MS-PBEl run on Rh9IrTi2 [P4/mmm], neutral Ti-on-Ir antisite defect (TiIr), 48-atom supercell finished: density of electronic states g(E) within roughly 0.4 eV on either side of the Fermi level = 0.765 states/eV per atom
HSE run on beta-cristobalite SiO2 [I-42d] finished: V/N = 15.5 Å3/atom; vs observed: SiO2 (P3221): volume = 12.55 Å³/atom (diffraction)